compound & space group & case & method & remark & result & experimental value \\
\hline
VNbO4 & I-4m2 & - & DFT (PBEsol) & - & average DOS within approximately ±0.4 eV of the Fermi level 0.525 states/eV per atom; spin polarisation in the vicinity of the Fermi level 86.68 %; maximum atom-resolved spin moment 1.647 μB & - \\
PdAuLiO$_2$ & Imm2 & - & SevenNet-0 (machine-learned potential) & - & V/N 12.5 Å³ per atom & - \\
VTaN$_2$ & Imm2 & - & DFT (PBEsol) & - & V/N 9.6 Å³ per atom & - \\
ScInO3 & P-3m1 & 2 + 2 superlattice & DFT (PBEsol) & - & ΔE$_f$ -2.52 eV atom⁻¹ & - \\
PtFeB$_2$ & Pmc2$_1$ & - & PET-OMat-S (machine-learned potential) & - & V/N 9.5 Å³ per atom & - \\
InAlAg$_2$Te$_4$ & P222$_1$ & 2 + 2 superlattice & r2SCAN meta-GGA & - & direction-averaged hole mass m$_h$ (harmonic mean) 0.239 m0 & - \\
titanium diselenide & - & 2D slab, two layers, parallel, Se over Se & r2SCAN meta-GGA & - & work function Φ 5.43 eV & - \\
InTaS$_2$ & P$\bar{6}$m2 & - & DFT (PBEsol) & - & lattice parameter along the a axis 3.277 Å; lattice parameter c 8.724 Å; crystallographic density D$_x$ 7.367 g cm⁻³; average nearest-neighbour interatomic distance 2.539 Å; average distance from S to its 3 nearest neighbors 2.451 Å & - \\
Sb2SSeI2 & Pmn21 & - & mBJ & - & m$_e$* 0.39 m0 & - \\
AlSb & F-43m & - & r2SCAN meta-GGA & - & bulk modulus B$_0$ 56 GPa & bulk modulus 58.2 GPa \\
Pb$_2$SeTe & R$\bar{3}$m & - & B3LYP & - & calculated electronic band gap 1.48 eV & PbSe0.5Te0.5 (alloy, Fm-3m): band gap 0.3 eV (300 K, optical gap) \\
NiCoFe$_2$B$_4$ & Pm & 1 + 1 superlattice & TPSS & doubtful: the average over energy may be far from the value at the Fermi level itself, and can even change the other way & spin polarisation in the vicinity of the Fermi level -35.93 % & - \\